Calculated properties

scandium zirconium zinc carbide Sc2ZrZnC (P4/mmm) | r²SCAN+SOC | V/N 18.1 Å3/atom
germanium(II) fluoride (P212121) | rVV10 (remark: doubtful) | V/N 15.7 Å3/atom; vs lab value: volume = 16.73 Å³/atom (diffraction)
Cl3F (Cmc21), at a pressure of 2 GPa | DFT-LDA | V/N 18.3 Å3/atom
TiCd2 intermetallic (P4/nmm) | OFR2 | V/N 19.1 Å3/atom
cesium zinc antimonide Cs4ZnSb2 (R-3m) | SCAN | V/N 53.0 Å3/atom
NbIrNiZn (I-4m2) | hybrid DFT (HSE06) | V/N 13.9 Å3/atom
IrRhCuGa intermetallic (F-43m) | DFT (r2SCAN) | V/N 13.2 Å3/atom
BaCo2Cu intermetallic (Cm) | SevenNet-l3i5 (machine-learned potential) | V/N 19.7 Å3/atom
AlBNP (Pmm2), -3% equibiaxial strain in (010) | DFT (r2SCAN) | V/N 10.8 Å3/atom
As4Ga2In3Sb (R3m), +1% equibiaxial strain in (0001) | DFT (r2SCAN) | V/N 27.9 Å3/atom
Al4PAs2Sb (P-4m2) | DFT (r2SCAN) | V/N 23.8 Å3/atom
GeO4Sn (P21212) | PET-OMat-S (machine-learned potential) | V/N 10.9 Å3/atom